Simulation summary

At the G0W0 with spin-orbit coupling level, CaSn₂O₅ (space group Cmcm) shows a computed band gap of 3.92 eV.
At the r²SCAN level, SrMg₂As₂ (space group P3̄m1) shows a lightest principal electron mass of 0.28 mₑ, an electron effective mass in the heaviest direction of 1.88 mₑ, an energy of the next band above the CBM at the same k-point, relative to the CBM of 2.21 eV, a minimum CB to CB+1 separation ΔE_min around the CBM of 1.34 eV, an abs(Ec↑ − Ec↓) of 0.00 eV and a smallest principal effective mass of holes of 0.62 mₑ.
According to r2SCAN+U, double perovskite Ca₂MnWO₆ has an average volume per atom of 12.0 Å³/atom.
According to r²SCAN, a Sc₅O₂(510) slab (space group C2/c) (remark: on (510), next to Sc) has a DFT-r2SCAN reaction barrier for CH₄ dissociation from the adsorbed molecular precursor of 0.66 eV, a r2SCAN CH₄(g) dissociative chemisorption barrier of 0.503 eV, a r2SCAN energy of CH₄ fragments coadsorbed on neighboring sites of -1.47 eV and a r2SCAN saddle-point energy for CH₄ dissociation of 0.50 eV.
At the r²SCAN level, Zr3AlO (space group Cmcm) shows an average volume per atom of 17.2 Å³/atom.
At the GGA-PBEsol level, Zr₈N₇ (space group C2/m) shows a magnetic moment of 0.00 Bohr magnetons per atom.
According to r2SCAN+rVV10, AgIn₂AsSe₂ (space group I4̄m2) has an average volume per atom of 27.8 Å³/atom.
At the r2SCAN+U level, MgVO₃ (space group Pnma) shows a modulus of elasticity in shear of 115 GPa and a Young's modulus (Y) of 290 GPa.
When CrO2 (rutile, P42/mnm) is measured, the saturation moment per atom is 0.67 μB (0 K). At the r2SCAN+U+rVV10 level, chromium dioxide (space group Pnma) shows a magnetic moment of 0.67 Bohr magnetons per atom.
At the HSE level, In5SnSb3Te (space group P1) shows a computed lowest direct bandgap of 0.23 eV, a crystal density of 5.52 g/cm3 and a ΔE vs. competing phases of 11 meV/atom.
At the r2SCAN+rVV10 level, Mo₂Te₃Se (space group P2₁/m) shows a magnetic moment of 0.00 Bohr magnetons per atom.
At the r²SCAN level, CaCu₄Si₃ (space group P4/mmm) shows a modulus of elasticity in shear of 52 GPa and a Young's modulus (Y) of 134 GPa.
At the r²SCAN level, Sc4PtTe (space group Pnma) shows a crystal density of 6.36 g/cm3, a ΔE vs. competing phases of 10 meV/atom, a cohesive energy of 4.98 eV/atom and a density of states at the Fermi level of 0.74 per eV per atom.
According to r2SCAN+rVV10, a SrPt₂As₂(302̄) slab (space group P2₁/c) has a surface energy γ of 0.90 J/m².
At the r²SCAN level, NbCo47Ga16 (space group Fmm2) shows a crystal density of 8.88 g/cm3, a ΔE vs. competing phases of 20 meV/atom, a cohesive energy of 4.37 eV/atom and a density of states at the Fermi level of 0.63 per eV per atom.
According to r²SCAN, B in an interstitial position in Nb₁₀C₇ (space group C2/m) has a binding energy for single-B insertion of 1.52 eV, a V(host + one B atom) − V(host) of 2.6 Å3 and a net cell magnetic moment change ΔM for one added B atom of 0.00 Bohr magnetons.
At the r2SCAN+rVV10 level, Rb₂PtAs₂ (space group Cmcm) shows a modulus of elasticity in shear of 12 GPa and a Young's modulus (Y) of 31 GPa.
According to r²SCAN, TaNiP₂ (space group Pnma) has a crystal density of 9.18 g/cm3, a ΔE vs. competing phases of 8 meV/atom, a cohesive energy of 5.57 eV/atom and a density of states at the Fermi level of 0.26 per eV per atom.
At the HSE level, FeB₂O₄ (space group P2₁/c) shows a computed lowest direct bandgap of 4.10 eV.
At the r²SCAN level, Nb3Co (space group Pm-3n) (remark: the magnetic order is undecided) shows a largest site-resolved magnetic moment of 1.35 Bohr magnetons, a magnetization of 0.00 T, a magnitude of the spin polarization at the Fermi level of 0.00 % and a ferromagnetic stabilization energy relative to the lowest competing magnetic order of 0.0 meV per magnetic atom.
According to r2SCAN+rVV10, Sr₂HfS₄ (space group Pbca) has a formation enthalpy of -2.17 eV/atom.
According to r²SCAN, BaSrLa₄O₈ (space group Pmc2₁) has a formation enthalpy of -3.43 eV/atom.
According to r²SCAN, NaMg₃₀AlO₃₂ (space group P4/mmm) has a bulk modulus K of 166 GPa.
At the the study of a defect (r2SCAN, against HSE06's band edges) level, Co on Al's site in Ga7AlP8 (space group F-43m) shows a defect formation energy at mid-gap under the most favorable growth conditions of 1.10 eV and a defect formation energy at mid-gap on the lowest-energy site under the most favorable growth conditions of 1.10 eV.
According to an optimally tuned hybrid with spin-orbit coupling, BaS4O13 (space group C2/c) has a computed band gap of 9.47 eV.
Experimentally, Fe3O3(PO4) (R3m) has an ordered moment of 4.14 μB (for Fe, at 4.5 K, by neutron diffraction, on a powder). At the r²SCAN level, grattarolaite (Fe₃O₃(PO₄)) shows a largest site-resolved magnetic moment of 3.71 Bohr magnetons, a magnetization of 0.00 T and a ferromagnetic stabilization energy relative to the lowest competing magnetic order of -247 meV per magnetic atom.
At the the study of a defect (r2SCAN, against HSE06's band edges, with one trapped carrier's self-interaction removed) level, Sr replacing Tm in BaTm₂O₄ (space group Cmcm) shows a defect formation energy at mid-gap under the most favorable growth conditions of 0.22 eV and a defect formation energy at mid-gap on the lowest-energy site under the most favorable growth conditions of 0.22 eV.
At the r²SCAN level, lithium metaarsenate (space group R3c) shows a high-frequency dielectric constant ε∞ (r2SCAN) of 4.45.
According to r2SCAN+D4, 3R-tantalum carbosulfide has a crystal density of 9.02 g/cm3, a ΔE vs. competing phases of 14 meV/atom and a density of states at the Fermi level of 0.27 per eV per atom.
According to r2SCAN0, Ca₂₃MnHf₄O₃₂ (space group Cmmm) (remark: the magnetic order is undecided) has a largest site-resolved magnetic moment of 4.41 Bohr magnetons and a magnetization of 0.07 T.
According to r²SCAN, a neutral O vacancy in Sr3Ru2O7 (space group I4/mmm) has a M_tot(with vacancy) − M_tot(pristine) of 0.22 Bohr magnetons.
According to r2SCAN+rVV10, NaSnO(AsO₄) (space group C2/c) has a magnetic moment of 0.00 Bohr magnetons per atom.